First-principles data

formula & symmetry & case & theory & remark & result & measured \\
\hline
wurtzite boron arsenide & P63mc, #186 & +2% biaxial strain in the (0001) plane & HSE06@PBE & - & computed min. direct gap 2.355 eV & unstrained BAs (zinc blende, F-43m): smallest direct gap = 4.12 eV (300 K, spectroscopic ellipsometry) \\
trigonal HfNb2N3 & P-3m1, #164 & - & PBE & - & volume per atom 11.1 Å³ per atom & - \\
tetragonal BaSrTi2O6 (BST50) & P4/mmm, #123 & +2.4% biaxial strain in the (110) plane & LDA & doubtful & hole effective mass m_h* harmonically averaged over directions 1.157 mₑ & - \\
cubic SrPbTi2O6 & Fm-3m, #225 & - & HSE06 & - & computed band gap 3.31 eV & Pb0.5Sr0.5TiO3 (alloy): optical gap = 3.55 eV (film) \\